PBEsol predicts that ordered Ba0.25Sr0.75NiSi [I4mm, tetragonal] has a longitudinal sound velocity vl (polycrystalline) of 3.521 km s⁻¹, a transverse wave speed cT in a polycrystalline solid of 2.122 km s⁻¹ and a θD^el of 244.8 K.
r²SCAN predicts that InAs [I4/m, tetragonal] (remark: without LO-TO splitting) has a highest phonon wavenumber at q = 0 (without LO–TO splitting) of 150 cm⁻¹. Measurements on InAs (F-43m) find a highest zone-centre phonon of 221.8 cm⁻¹ (polycrystal, 295 K, micro-Raman).
GFN1-xTB (tight binding) gives CdPd7 [Fm-3m, cubic] (+2.4% [110] uniaxial strain) (remark: without LO-TO splitting) a highest phonon wavenumber at q = 0 (without LO–TO splitting) of 189 cm⁻¹.
AM05 gives CdRh [P2_13, cubic] a theoretical bandgap energy of 0.00 eV.
PBEsol predicts that ordered Cd0.25Zn0.75Se0.5Te0.5 [R3m, rhombohedral] (uniaxial ε_[11-20] = +2.25%, ε⊥ = 0) (remark: without LO-TO splitting) has a highest phonon wavenumber at q = 0 (without LO–TO splitting) of 217 cm⁻¹.
LDA predicts that In2Sb [P6_3/mmc, hexagonal] (remark: doubtful: it includes the strain energy of another functional's geometry) has an E_form of 0.02 eV/atom.
MS2 gives Ba2Zn2Al [Immm] a density of states N(E) averaged over approximately EF ± 0.2 eV of 0.669 states/eV per atom.
HSE06 gives HfPbO4 [Pmmm] a theoretical Eg^dir of 1.745 eV.
HSE06 gives CuAl2AsSe2 [I-4m2] a cell volume per atom of 22.3 A^3/atom.
EAM (force field) gives WTa2Ti [Immm, orthorhombic] a highest Gamma-point phonon wavenumber of the calculated cell of 259.2 cm⁻¹.
r²SCAN gives scheelite-type ScVO4 [I41/a] a lowest optical-branch frequency at the BZ center (negative for an imaginary mode) of 184.6 cm⁻¹, an average high-frequency dielectric constant of 5.529, an orientationally averaged refractive index in the long-wavelength limit of 2.351 and a linear birefringence (e-ray index minus o-ray index) of -0.165.
PET-OMat-S (machine-learned potential) gives Ir4Fe [R-3m] a lowest optical-branch frequency at the BZ center (negative for an imaginary mode) of 63.32 cm⁻¹.
LAK predicts that MoW2VSi8 [P4/mmm, tetragonal] has an E_form of -0.28 eV/atom.
GFN1-xTB (tight binding) gives MoNbS3Se [P3m1, trigonal] (+0.75% [11-20] uniaxial strain) (remark: doubtful: it relaxed to a cell whose proportions differ from the given one's by over 8%; without LO-TO splitting) a highest phonon wavenumber at q = 0 (without LO–TO splitting) of 364 cm⁻¹.
PBEsol gives Cs2SrMnI6 [Fm-3m] a highest Gamma-point phonon wavenumber of the calculated cell of 138.2 cm⁻¹, a largest atomic spin magnetic moment of 4.462 μ_B, a Poisson's ratio (Voigt–Reuss–Hill average) of 0.318, a longitudinal sound velocity vl (polycrystalline) of 2.565 km s⁻¹, a transverse wave speed cT in a polycrystalline solid of 1.326 km s⁻¹ and a θD^el of 125.9 K.
LDA predicts that HP-Bi2O3 ((10-10) biaxial strain, ε = -0.8%) has a theoretical bandgap energy of 1.34 eV. In the lab, unstrained Bi2O3 (α, monoclinic, P21/c) shows a band gap of 2.8 eV.
HSEsol predicts that chalcopyrite GaCuSe2 ((110) biaxial strain, ε = +0.75%) has a cell volume per atom of 21.7 A^3/atom. In the lab, unstrained GaCuSe2 (I-42d) shows a volume of 21.76 Å³/atom (293 K, diffraction).
PET-MAD-S 1.6 (machine-learned potential) predicts that In4PN3 [Cm, monoclinic] has an E_form of -0.05 eV/atom.
PET-MAD-S 1.6+D3(BJ) (machine-learned potential) predicts that In3GaN2As2 [Cm] (-1% biaxial strain in the (010) plane) has a lowest optical-branch frequency at the BZ center (negative for an imaginary mode) of 52.16 cm⁻¹.
OFR2 predicts that Al5Ir4Ti [P4/mmm, tetragonal] has a density of states N(E) averaged over approximately EF ± 0.2 eV of 0.295 states/eV per atom.
WC gives PtB [Pnma, orthorhombic] (remark: doubtful: it includes the strain energy of another functional's geometry) an E_form of -0.04 eV/atom.
PBEsol gives La3Sb2Te [P-3m1] an elastic stiffness c33 of 79.98 GPa, an elastic stiffness c44 of 50.88 GPa, a polarization-averaged intraband plasma energy of 3.412 eV, an ab-plane unscreened plasma frequency of 3.437 eV, a free-carrier plasma energy in the c direction of 3.361 eV and a ρ0λ averaged over transport directions of 26.91 10⁻¹⁶ Ω m².
LAK predicts that In2CuPS2 [I-4m2, tetragonal] has a theoretical bandgap energy of 0.52 eV.
PBEsol predicts that Ga3NPSb [P3m1] has an E_form of -0.01 eV/atom.
r2SCAN+D3(BJ)-ATM gives IrN2 [P2_1/c, monoclinic] ((010) biaxial strain, ε = +2.4%) a cell volume per atom of 9.5 A^3/atom.
rVV10 predicts that As2Se3 [P-3m1] (+1.6% biaxial strain in the (0001) plane) has a cell volume per atom of 25.1 A^3/atom. In experiments on unstrained As2Se3 (P21/c), the volume is 25.93 Å³/atom (diffraction).
r²SCAN predicts that Pt3Sc2Mg2 [R-3m, rhombohedral] has a room-temperature resistivity of 16.1 μΩ-cm.
PBEsol+DMFT predicts that Al3Ni2Ta [P4/mmm, tetragonal] has a largest long-lived d-shell local moment in the paramagnetic state of 0.040 μ_B, a largest instantaneous d-shell magnetic moment of 0.924 μ_B and a quasiparticle mass enhancement of 1.091.
PET-OMat-S (machine-learned potential) predicts that YRuCu [Imma] (-2% biaxial strain in the (001) plane) has an E_strained − E_unstrained of 7.455 meV per atom and an average in-plane normal stress (+ tensile, − compressive) of -3.655 GPa.
PBEsol predicts that AgPdSc [Cmcm, orthorhombic] (lattice fixed to that of ScPdZn) has an electron-phonon interaction constant lambda of 0.333 and an electron mean free path at 300 K of 7.191 nm.
r²SCAN gives Be4Se3O [P-43m, cubic] (+2% [110] uniaxial strain) an E_strained − E_unstrained of 2.958 meV per atom and a uniaxial stress (tension positive) of 3.294 GPa.
HSE06 gives Pt3Co [Pm-3m, cubic] a theoretical bandgap energy of 0.00 eV.